Computed values

crystal & symmetry & case & method & cell volume per atom [Å³/atom] & measured \\
\hline
V6MnRu & P4/mmm & - & PBEsol & 12 & - \\
KAlSe2 & I-42d & - & MACE-MPA-0+D3(BJ) (machine-learned potential) & 28 & - \\
MgLa2SnO6 & R-3 & - & PBEsol & 13 & - \\
wurtzite AlAs & P63mc & +2% uniaxial strain along [0001] & GFN1-xTB (tight binding) & 22 & unstrained AlAs (F-43m): volume = 22.67 Å³/atom (diffraction) \\
Co$_{2}$SbZr & P6$_{3}$/mmc & - & PET-OMat-S (machine-learned potential) & 16 & - \\
NbV7B8 & C2 & +1% biaxial strain in the (001) plane & PET-MAD-S 1.6 (machine-learned potential) & 9 & - \\
Cu$_{2}$GeSb$_{2}$ & I$\bar{4}$2d & - & PET-OMat-S (machine-learned potential) & 24 & - \\
CoNiP & P4/nmm & under biaxial strain of +1.5% in the (100) plane & PBEsol & 11 & - \\